Simulation summary

r²SCAN+rVV10 run on Rb7LiHf22Te48 in P1 finished: average volume per atom = 34.0 Å^3/atom
r²SCANh run on Mg2P2Sr in P-3m1 finished: average volume per atom = 23.2 Å^3/atom
r²SCAN run on Li2O5Si2 in Pbcm finished: average volume per atom = 11.6 Å^3/atom; vs lab value: Li2O5Si2 (Ccc2): volume = 11.23 Å³/atom (293 K, diffraction)
r²SCAN+rVV10 run on Bi2In5Te in Cm finished: average volume per atom = 29.0 Å^3/atom